Calculated properties

A B substitutional on Zn (site 2 of 2) in trigonal cadmium mercury zinc sulfide CdHg3Zn2S6 in P3m1 (1 out of 6) was studied in r2SCAN, where its lattice constant a equals 4.009 Å, its lattice constant c equals 20.12 Å, its mean distance from the doped site to its 4 nearest neighbours equals 2.012 Å and its change in volume per atom equals -1.276 %.
An O substitutional on S (site 4 of 5) in monoclinic Re2Mo2S5Te3 in Pm (1 out of 10) was studied in r²SCAN+rVV10, where its lattice constant a equals 5.611 Å, its lattice constant b equals 3.227 Å, its lattice constant c equals 13.44 Å, its mean distance from the doped site to its 3 nearest neighbours equals 2.075 Å and its change in volume per atom equals -1.568 %.
monoclinic AuCsI4O12 in C2 was studied in HSE06, where its lattice constant a equals 14.05 Å, its lattice constant b equals 5.953 Å, its lattice constant c equals 8.425 Å and its β of the conventional cell equals 107.8 °. Experimentally, AuCsI4O12 (C2) has a = 13.775, b = 5.589, c = 8.482 Å (single crystal, 293 K, single-crystal X-ray diffraction, on the paper's own axes).
orthorhombic AgC2N3 in Pnma was studied in r2SCAN, where its lattice constant a equals 16.08 Å, its lattice constant b equals 3.505 Å and its lattice constant c equals 6.200 Å. In the lab, it shows a = 16.133, b = 3.612, c = 5.983 Å (diffraction, on the paper's own axes).